Calculated properties

Q: What does HSE06 give for rhombohedral ordered Cd$_{0.4}$Zn$_{0.6}$S$_{0.8}$Se$_{0.2}$(11-20) surface [R3m] (7.9-Å-thick slab)?
A: The calculated lowest direct bandgap is 2.998 eV.

In the lab, AlN (F-43m) shows a smallest direct gap of 5.93 eV (film, spectroscopic ellipsometry).
Q: What does HSE06@PBE give for layered hexagonal AlN(0001) surface (6.3-Å-thick slab)?
A: The calculated lowest direct bandgap is 4.940 eV.

As measured, bulk NaNbO3 (Pbcm) has a smallest direct gap of 4.45 eV (295 K, spectroscopic ellipsometry).
Task: estimate the PBE0@PBE result for the (11-20) surface of NaNbO3 [R3c] (11.0 Å film).
Answer: calculated lowest direct bandgap 5.203 eV

Q: What does LDA give for the (010) face of sinoite (Si$_{2}$N$_{2}$O) (5.5-Å-thick slab)?
A: The calculated lowest direct bandgap is 2.822 eV.

Q: What does PBEsol0 give for the (100) surface of Li3PS4 [I-42m] (11.1 Å film)?
A: The calculated lowest direct bandgap is 4.087 eV.

Task: estimate the HSE06@PBE result for a 2D sheet of CdI2-type MgI$_{2}$ [P-3m1] (1-layer-thick film).
Answer: calculated lowest direct bandgap 5.058 eV

Q: What does PBE0@PBE give for a 2D sheet of trigonal ordered Hf$_{0.75}$Zr$_{0.25}$S$_{2}$ [P-3m1] (1-layer-thick film)?
A: The calculated lowest direct bandgap is 2.778 eV.

Task: estimate the LDA result for H-LaBO$_{3}$(010) surface (5.1-Å-thick slab).
Answer: calculated lowest direct bandgap 3.623 eV

Q: What does LDA give for a sheet of TiS2 [P63/mmc] (1 layer)?
A: The calculated lowest direct bandgap is 0.962 eV.

In experiments on bulk Sb2Se3 (orthorhombic, Pnma), the smallest direct gap is 1.17 eV (298 K).
Task: estimate the PBE0@PBE result for a 2D sheet of orthorhombic Sb$_{2}$Se$_{3}$ [Pnma] (2-layer).
Answer: calculated lowest direct bandgap 1.944 eV

Experiment gives SnS2 (P-3m1) a smallest direct gap of 2.88 eV (CdI2 type (C6), direct transition, optical absorption).
Q: What does LDA (VWN) give for 2H-SnS$_{2}$?
A: The calculated lowest direct bandgap is 1.473 eV.

Task: estimate the HSEsol result for trigonal SnGe$_{2}$Se$_{2}$Te(11-20) surface [P3m1] (8.3-Å-thick slab).
Answer: calculated lowest direct bandgap 1.284 eV

Task: estimate the HSE06@PBE result for monoclinic GaNbO$_{4}$(001) surface [C2/m] (6.3-Å-thick slab).
Answer: calculated lowest direct bandgap 5.851 eV

Task: estimate the PBE0@PBE result for a sheet of SnGeS2Se2 [Pm] (3 layers).
Answer: calculated lowest direct bandgap 1.454 eV

Task: estimate the HSE06@PBE result for orthorhombic In$_{2}$GaP$_{2}$As [Imm2].
Answer: calculated lowest direct bandgap 0.977 eV

Q: What does HSE06@PBE give for orthorhombic CsRbSiBrI$_{5}$(010) surface [Imm2] (4.0-Å-thick slab)?
A: The calculated lowest direct bandgap is 1.853 eV.

Q: What does WC give for the (11-20) surface of MgCdZn3S5 [R3m] (3.8 Å film)?
A: The calculated lowest direct bandgap is 2.956 eV.

Q: What does HSE06 give for O3-NaCoO2 [R-3m]?
A: The calculated lowest direct bandgap is 4.305 eV.

As measured, ZrO2 (tetragonal, P42/nmc) has a smallest direct gap of 5.87 eV (film, nanostructure, 5 nm layers in Al2O3 nanolaminate, Al2O3 absorption subtracted, optical transmission and reflection).
Q: What does LDA give for t-ZrO$_{2}$(100) surface (9.0-Å-thick slab)?
A: The calculated lowest direct bandgap is 3.025 eV.

Task: estimate the PBE0@PBE result for the (010) surface of Mg3CdO4 [C2/m] (7.7 Å film).
Answer: calculated lowest direct bandgap 2.994 eV

Q: What does PBE+D3(BJ) give for a 2D sheet of 3R-MoS$_{2}$ (1-layer-thick film)?
A: The calculated lowest direct bandgap is 1.787 eV.

Task: estimate the HSE06@PBE result for the (100) surface of AlTaO4 [C2/m] (17.4 Å film).
Answer: calculated lowest direct bandgap 5.830 eV

Q: What does PBE give for tetragonal ordered ZnSe$_{0.8}$Te$_{0.2}$(100) surface [I-4m2] (8.3-Å-thick slab)?
A: The calculated lowest direct bandgap is 1.540 eV.

Task: estimate the PBE result for monoclinic ordered PdTe$_{0.5}$Se$_{1.5}$ [P2$_{1}$].
Answer: calculated lowest direct bandgap 0.833 eV

Task: estimate the r²SCAN result for monoclinic ordered Ga$_{0.5}$Al$_{0.5}$P$_{0.75}$As$_{0.25}$(010) surface [Cm] (3.9-Å-thick slab).
Answer: calculated lowest direct bandgap 2.495 eV

Q: What does HSE06 give for tetragonal ordered Sc$_{0.5}$In$_{0.5}$N(110) surface [P4/mmm] (11.4-Å-thick slab)?
A: The calculated lowest direct bandgap is 1.634 eV.

Q: What does PW91 give for a (010) slab of ordered Sn$_{0.5}$Si$_{0.5}$O$_{2}$ (approximately 9 Å in thickness, {100}-oriented with respect to the parent tetragonal axes)?
A: The calculated lowest direct bandgap is 2.038 eV.

Q: What does HSEsol give for trigonal ordered AlP$_{0.5}$Sb$_{0.5}$ [P3m1]?
A: The calculated lowest direct bandgap is 0.949 eV.

When bulk LiCl (rock salt, Fm-3m) is measured, the band gap is 9.4 eV (mostly low-temperature values).
Q: What does PBE+D3(BJ) give for the (110) surface of rock-salt LiCl [Fm-3m] (3.6 Å film)?
A: The calculated lowest direct bandgap is 5.290 eV.

Experiment gives SiO2 (P42/mnm) an optical gap of 8.75 eV (single crystal, 290 K, optical absorption threshold).
Task: estimate the PBE0@PBE result for tetragonal SiO$_{2}$ [I-4].
Answer: calculated lowest direct bandgap 8.212 eV

Task: estimate the HSE06@PBE result for trigonal InGa$_{5}$P$_{3}$As$_{3}$(10-10) surface [P31m] (12.0-Å-thick slab).
Answer: calculated lowest direct bandgap 1.930 eV

As measured, bulk PbSe (rocksalt, Fm-3m) has a smallest direct gap of 0.29 eV (300 K, direct).
Task: estimate the LDA result for a 2D sheet of orthorhombic PbSe [Cmcm] (4-layer).
Answer: calculated lowest direct bandgap 0.780 eV